Calculated properties

HSE06 run on Ga5Al3N6As2 in P3m1 finished: computed band-gap energy = 0.00 eV
r2SCAN run on CeCoGe3 in I4mm finished: computed band-gap energy = 0.00 eV [measured: band gap 0 eV (a metal, no gap)]
r2SCAN run on Li2CdGeSe2Te2 in C2 finished: computed band-gap energy = 1.48 eV
HSE06 run on WMo2 in Cmme finished: computed band-gap energy = 0.00 eV
PBEsol run on Rb2WOCl5 in I4mm, +1.5% uniaxial strain along [001], other dimensions held finished: computed band-gap energy = 0.00 eV
LDA (VWN) run on WRhPt in Imm2 finished: computed band-gap energy = 0.00 eV
HSE06 run on Hg3Zn3S4Te2 in Cm finished: computed band-gap energy = 0.92 eV
LDA run on AuGaSe2 in P-4m2 finished: computed band-gap energy = 0.00 eV
HISS run on Al3NO3 in R-3m finished: computed band-gap energy = 6.94 eV
HSEsol run on In2GaAsSb2 in P3m1, -1.5% isotropic strain within the (0001) plane finished: computed band-gap energy = 0.00 eV
BEEF-vdW run on Hf2TaNbGe2 in Immm, sheared by +4.5% between the [001] and [010] axes finished: computed band-gap energy = 0.00 eV
r2SCAN+SOC run on Ti2AlC in R3m finished: computed band-gap energy = 0.00 eV [measured: Ti2AlC (MAX phase): band gap 0 eV (metallic, no gap)]
HSE06 run on HfTaGaC in P-3m1, +0.5% isotropic strain within the (11-20) plane finished: computed band-gap energy = 0.00 eV
vdW-DF-cx run on Nb3GaC2 in P6_3/mmc finished: computed band-gap energy = 0.00 eV
revPBE0 run on Rb2Li2SrP2 in R-3m finished: computed band-gap energy = 0.00 eV
AM05 run on BiTeF in P63mc, +1% biaxial strain in the (0001) plane finished: computed band-gap energy = 1.15 eV
HSE06 run on Pb4GeSn3 in Cmm2, under uniaxial strain of +2.4% in the [001] direction finished: computed band-gap energy = 0.00 eV
HISS+SOC run on ZrSi2Ge3 in P3m1 finished: computed band-gap energy = 0.26 eV
HSE06 run on ZrV5C6 in P4/mmm, using the ZrTi5C6 cell parameters finished: computed band-gap energy = 0.00 eV
HISS+SOC run on ZrAl2 (zirconium dialuminide) in P6/mmm finished: computed band-gap energy = 0.00 eV [measured: ZrAl2 (P63/mmc): band gap 0 eV (a metal, no gap)]
M11 run on half-Heusler lithium zinc arsenide, under uniaxial strain of -1% in the [110] direction finished: computed band-gap energy = 5.58 eV [measured: unstrained LiZnAs (F-43m): band gap 1.51 eV]
HSE06+D3 run on C2N2 (cyanogen) in Pbca, 3 GPa finished: computed band-gap energy = 5.60 eV
HSE06 run on YGa2AlN4 in Pm finished: computed band-gap energy = 2.57 eV
AM05 run on SnSi7 in Pmm2 finished: computed band-gap energy = 0.21 eV
HSE06 run on HfRuCoAl in F-43m (remark: doubtful) finished: computed band-gap energy = 0.59 eV
HSE06 run on CuScGeS4 in I-4 finished: computed band-gap energy = 2.43 eV
rVV10 run on Hf3Zr2S6Se4 in P3m1 finished: computed band-gap energy = 0.19 eV
r2SCAN run on Ba2GeO4 in I4/mmm finished: computed band-gap energy = 3.13 eV
HISS run on Ba2Ni3 in P-3m1 finished: computed band-gap energy = 0.00 eV
HSE06 run on Mo2RuAl in P4mm finished: computed band-gap energy = 0.00 eV
HSE06 run on tetragonal rutile tin dioxide, under biaxial strain of +1.5% in the (100) plane, other dimensions fixed finished: computed band-gap energy = 2.42 eV [measured: SnO2 (P42/mnm): band gap 3.6 eV (n-type)]
evGW0@PBEsol run on γ-germanium nitride, under uniaxial strain of -1% in the [001] direction finished: computed band-gap energy = 3.20 eV